We ran GGA-PBEsol on B2 NiMn and found that its magnetic moment is 2.2 μB per atom.
When GdFeO3-type monostrontium ruthenate is calculated with GGA-PBE, the magnetic moment is 0.4 μB per atom. Experimentally, SrRuO3 (Pnma) has a saturation moment per atom of 0.28 μB (orthorhombic distorted perovskite (GdFeO3 type), high-field magnetization).
When a (001) slab of α-elemental iron (21.3-Å-thick slab) is calculated with GGA-PBE, the magnetic moment is 2.4 μB per atom.
We ran GGA-PBEsol on MnFeNi (space group Pmmm, orthorhombic) (remark: doubtful) and found that its magnetic moment is 0.8 μB per atom.
We ran GGA-PBE on a slab cut parallel to the (11-20) plane of PtNiAl3 (≈8 Å thick, Al → Ru substitution at the outermost Al sites) and found that its magnetic moment is 0.0 μB per atom.
We ran r²SCAN on L12 Fe3Ni (space group Pm-3m, cubic) and found that its magnetic moment is 2.2 μB per atom.
When TiMo3CN3 (space group P3m1) is calculated with HSEsol, the magnetic moment is 0.1 μB per atom.
When a (001) slab of layered perovskite dipotassium manganese tetrafluoride (6.6-Å-thick slab) is calculated with LDA, the magnetic moment is 0.7 μB per atom.
We ran GGA-PBEsol on a (001) slab of Cr2VAs2I2 (space group C2/m, monoclinic) (6.1-Å-thick slab) and found that its magnetic moment is 1.3 μB per atom.
When TiTaCoAl3 (space group Amm2) is calculated with GGA-PBEsol, the magnetic moment is 0.1 μB per atom.
We ran GGA-PBEsol on a (110) slab of fcc cobalt metal (11.0-Å-thick slab) and found that its magnetic moment is 1.7 μB per atom.
We ran r²SCAN on FeTaO4 (iron orthotantalate) (space group P21/c, monoclinic) (remark: not the ground state) and found that its magnetic moment is 0.8 μB per atom.
When Co3Ag (space group Pm-3m, cubic) is calculated with GGA-PBE, the magnetic moment is 1.3 μB per atom.
When the (110) surface of CrS2 (space group I-42d) (5.4 Å film) is calculated with GGA-PBE, the magnetic moment is 0.7 μB per atom.
When a (110) film of NiPd (about 8 Å thick ({100} on the underlying cubic axes)) is calculated with r²SCAN, the magnetic moment is 0.6 μB per atom.
We ran r²SCAN on trirutile ferrous tantalate and found that its magnetic moment is 0.4 μB per atom.
We ran r²SCAN on Cu2Sb-type MnAlGe (space group P4/nmm) and found that its magnetic moment is 0.7 μB per atom. When it is measured, the saturation moment per atom is 0.567 μB (Cu2Sb type).
When a (110) slab of C1b NiMnSb (4.2-Å-thick slab) is calculated with GGA-PBE, the magnetic moment is 1.3 μB per atom.
When a 2D form of 1T-vanadium(IV) telluride (1L) is calculated with PBE+D3(BJ), the magnetic moment is 0.2 μB per atom.
We ran AM05 on CoRu (space group P4/mmm, tetragonal) and found that its magnetic moment is 0.2 μB per atom.
We ran r²SCAN on Sr2MnSnO6 (space group P-3m1, trigonal) and found that its magnetic moment is 0.3 μB per atom.
We ran PBE+D3(BJ) on BiVP2Br2 (space group Pm, monoclinic) and found that its magnetic moment is 0.0 μB per atom.
We ran GGA-PBE on a (100) slab of MnFeNi2 (space group I-4m2, tetragonal) (7.1-Å-thick slab) and found that its magnetic moment is 1.9 μB per atom.
When a (110) film of FeSbO4 (about 7 Å thick (on the ordered crystal's own axes)) is calculated with HSE, the magnetic moment is 0.4 μB per atom.